Simulation summary

TaNbMoP3 (tantalum niobium molybdenum phosphide) (P3m1) by DFT (PBEsol) -> mean density of states in a window of roughly ±0.2 eV centred on E_F 0.397 states/eV per atom, Voigt–Reuss–Hill shear modulus 134.0 GPa, polycrystalline Young's modulus (Hill) 333.2 GPa, elastic stiffness c11 318.0 GPa, elastic stiffness c12 117.7 GPa, elastic stiffness c13 169.1 GPa
alpha-cesium chloride, at 6 GPa by DFT (LDA) -> bulk modulus B 53 GPa; vs expt.: CsCl (CsCl type, Pm-3m) at ambient pressure: bulk modulus 18.22 GPa (single crystal, 286 K, adiabatic, ultrasonic pulse)
Ga4Sb3P (P-43m) by r2SCAN+D4 -> calculated VBM–CBM gap 0.22 eV
LuCu2Si2 (lutetium copper silicide) (I4/mmm) by DFT (PBE) -> mean density of states in a window of roughly ±0.2 eV centred on E_F 0.197 states/eV per atom
ε-TiH2 (I4/mmm), at 7.5 GPa by DFT (PBEsol) (remark: doubtful) -> phonon contribution to the basal-plane electrical resistivity at 300 K 18.80 uOhm cm, phonon-limited resistivity along the c axis at 300 K 17.02 uOhm cm, e-ph coupling constant 0.217; vs expt.: TiH2 (Fm-3m) at ambient pressure: resistivity 71 μΩ cm (polycrystal, 298 K, AC impedance at 10 Hz)
hcp elemental silver, at 4.5 GPa by SCC-DFTB (tight binding) -> lowest q = 0 optical phonon frequency ν_opt (minus sign if imaginary) 38.48 cm-1
anatase (titania) by hybrid DFT (HSE06) -> calculated VBM–CBM gap 3.57 eV; vs expt.: band gap 3.2 eV (anatase, bulk)
strontium nitride hydride (Sr2NH) (R-3m) by PBEsol on HSE06 bands+SOC -> directionally averaged electron mobility at 300 K 64.79 cm²/Vs, electron mobility in the ab plane at 300 K 66.93 cm²/Vs, electron mobility μ_e in the c direction at 300 K 60.49 cm²/Vs, electron mobility parallel to the applied stress at 300 K 66.93 cm²/Vs, average μ_e perpendicular to the stress direction at T = 300 K 63.71 cm²/Vs
hexagonal magnesium diboride by DFT (r2SCAN) -> mean density of states in a window of roughly ±0.2 eV centred on E_F 0.218 states/eV per atom, mean magnitude of the group velocity on the Fermi surface 8.775 10⁵ m/s, Drude plasma energy ħω_p averaged over directions 7.097 eV, in-plane Drude plasma frequency 7.271 eV, intraband plasma energy for polarisation parallel to the c axis 6.736 eV, direction-averaged ρλ 9.296 10⁻¹⁶ Ω m²; vs expt.: plasma energy 6.3 eV (roughly, along c, from the spectral weight below 1.7 eV, at room temperature, by ellipsometry and reflectivity, on a single crystal), plasma energy 6.3 eV (in the basal plane, 295 K, ellipsometry and reflectivity)
intermetallic RuNi (R-3m) by DFT (PBEsol) -> ρ 11.02 g/cm^3, nearest-neighbor distance averaged over all atoms 2.557 Å, length of lattice vector a 2.587 Å, c-axis length 12.45 Å, ⟨d_NN⟩ (Ni site, 12-fold coordination) 2.572 Å
zinc-blende Si0.5Ge0.5 (F-43m), at 1 GPa by PET-OMat-S (machine-learned potential) -> orientation-averaged phonon thermal conductivity at 300 K 116.4 W m-1 K-1, isotopically pure lattice thermal conductivity κ_pure at 300 K, averaged over x, y and z 161.0 W m-1 K-1
Ti4Fe3Re (Im-3m) by DFT (PBEsol) -> polycrystalline P-wave velocity 6.410 km s⁻¹, transverse acoustic velocity v_T in polycrystalline form 3.480 km s⁻¹, θ_D from the mean sound velocity 491.0 K
1T-tin(IV) sulfide, under uniaxial strain of -1.5% in the [1-100] direction by PBEsol on HSE06 bands+SOC -> directionally averaged electron mobility at 300 K 94.50 cm²/Vs, electron mobility parallel to the applied stress at 300 K 58.83 cm²/Vs, average μ_e perpendicular to the stress direction at T = 300 K 112.3 cm²/Vs, directionally averaged hole mobility at 300 K 14.71 cm²/Vs, μ_h along the stress axis at 300 K 7.778 cm²/Vs, mean hole mobility transverse to the applied stress at 300 K 18.18 cm²/Vs; vs expt.: unstrained SnS2 (P-3m1): electron mobility 50 cm²/(V s) (single crystal)
wurtzite zinc sulphide (P63mc), under uniaxial strain of -0.5% in the [0001] direction by HSE06@PBE -> calculated VBM–CBM gap 3.52 eV; vs expt.: unstrained ZnS (2H, P63mc): band gap 3.91 eV (2 K, gap at Gamma)
B2 CoAl (Pm-3m) by DFT (PBEsol) -> mean density of states in a window of roughly ±0.2 eV centred on E_F 0.401 states/eV per atom, mean magnitude of the group velocity on the Fermi surface 2.924 10⁵ m/s, Voigt–Reuss–Hill shear modulus 119.4 GPa, polycrystalline Young's modulus (Hill) 297.5 GPa, elastic stiffness c11 303.6 GPa, elastic stiffness c12 140.7 GPa; vs expt.: Young's modulus 294 GPa (B2)
B1 strontia, biaxially strained by -0.5% in the (111) plane by GLLB-SC -> electron effective mass 0.57 mₑ; vs expt.: unstrained SrO (Fm-3m): electron mass 0.77 m_e (polaron, Hall mobility)
PtS (P42/mmc), +3% uniaxial strain along [001], other dimensions held by GLLB-SC -> calculated smallest direct gap 0.856 eV; vs expt.: PtS (tetragonal, B17, P42/mmc): band gap 0.64 eV (polycrystal, thermal gap, p-type)
metallic lead (Pb) (Fm-3m) by MEAM (force field) -> V/N 30.3 Å³/atom; vs expt.: volume 30.32 Å³/atom (diffraction)
cubic antiperovskite K3OI by HSE06@PBE -> calculated smallest direct gap 2.640 eV
ScYGaN3 (P3m1) by DFT (PBEsol) (remark: without LO-TO splitting) -> highest Γ-point phonon frequency 612 cm-1
NiPtCu2 (I4/mmm) by MACE-MPA-0 (machine-learned potential) -> V/N 12.7 Å³/atom
B2 AuMg (Pm-3m) by PET-OMAD-S (machine-learned potential) -> V/N 17.2 Å³/atom; vs expt.: volume 17.48 Å³/atom (diffraction)
ordered In0.5Al0.5P (P3m1), biaxially strained by -0.8% in the (0001) plane by PBEsol on HSE06 bands+SOC -> directionally averaged electron mobility at 300 K 170.6 cm²/Vs, average electron mobility μ_e parallel to the strain plane at 300 K 166.1 cm²/Vs, electron drift mobility at 300 K, perpendicular to the strain plane 179.7 cm²/Vs, directionally averaged hole mobility at 300 K 154.5 cm²/Vs, μ_h (strain-plane average, 300 K) 193.7 cm²/Vs, 300 K hole mobility in the direction normal to the strained plane 76.01 cm²/Vs; vs expt.: In0.5Al0.5P (alloy, F-43m): electron mobility 400 cm²/(V s) (1e+17 carriers per cm³, 300 K, n-type, Se-doped)
ordered Si0.5Ge0.25Sn0.25 (P-4m2), biaxially strained by +1% in the (001) plane by DFT (PBEsol) -> length of lattice vector a 4.115 Å, c-axis length 5.741 Å, ρ 4.226 g/cm^3, nearest-neighbor distance averaged over all atoms 2.480 Å, minimum first-shell distance around Ge 2.449 Å, distance from germanium to the furthest atom in its first coordination sphere 2.449 Å